First-principles data

Within HSEsol, Mg2STe3Zn2 (Pmm2) (+3% uniaxial strain along [100]) is found to have a computed direct band gap of 2.059 eV. Within GGA-PBEsol, AgCu8 (I4/mmm) (+0.8% biaxial strain in the (001) plane) (remark: doubtful: the k-mesh, or the interpolation on it, may be too coarse) is found to have a density of states within about 0.2 eV of the Fermi energy of 0.301 states/eV per atom. Within r²SCAN+rVV10, Ge2Ir (Pnnm) is found to have a density of states within about 0.2 eV of the Fermi energy of 0.388 states/eV per atom. AgLiTe (F-43m) was studied in TASK, where its computed direct band gap equals 1.618 eV. Within PET-OMAD-S (machine-learned potential), Al2As2Sr (P63/mmc) is found to have a formation energy from the elements of -0.66 eV/atom. Ga2HgLaPd (F222) was studied in HISS+SOC, where its average volume per atom equals 20.9 Å^3/atom. InMgZr2 (I4/mmm) was studied in BEEF-vdW, where its average volume per atom equals 22.1 Å^3/atom. Within vdW-DF-cx, Fe2LaPSi (I4mm) (remark: doubtful: it includes the strain energy of another functional's geometry) is found to have a formation energy from the elements of -0.88 eV/atom. SSe2 (C2) (-0.5% biaxial strain in the (010) plane) was studied in r²SCAN+rVV10 (remark: doubtful: it relaxed to a cell whose proportions differ from the given one's by over 8%), where its average volume per atom equals 26.0 Å^3/atom. BiIn2Se (R-3m) was studied in LDA, where its formation energy from the elements equals -0.19 eV/atom. AgBi3S6 (P-1) (-1.6% uniaxial strain along [010]) was studied in r²SCAN, where its frequency of the lowest Γ-point optical mode (negative values denote imaginary frequencies) equals 31.36 cm^-1. In experiments on PdSeO4 (C2/c), a = 8.171, b = 5.286, c = 8.115 Å (single crystal, single-crystal X-ray diffraction, on the paper's own axes). Within GGA-PBEsol, PdSeO4 (C2/c) (+2.4% uniaxial strain along [100]) is found to have a lattice parameter a of 7.957 Å, a lattice constant b of 6.211 Å, a c-axis length of 7.720 Å, a mass per unit volume of 4.382 g/cc, a nearest-neighbor distance averaged over all atoms of 1.734 Å and a shortest O nearest-neighbour distance of 1.680 Å. LiSe (P-1) was studied in BEEF-vdW, where its average volume per atom equals 21.5 Å^3/atom. Cd2MgTe4Zn (Cm) (-1.5% biaxial strain in the (010) plane) was studied in GGA-PBEsol, where its energy relative to the unstrained structure equals 3.155 meV per atom and its mean biaxial stress (tension positive) equals -1.041 GPa. Within MACE-MPA-0 (machine-learned potential), Ba2FeInO6 (Fm-3m) (remark: not the ground state) is found to have an average volume per atom of 14.1 Å^3/atom. MoRh6Ta (P-6m2) was studied in LDA (VWN), where its density of states within about 0.2 eV of the Fermi energy equals 0.724 states/eV per atom.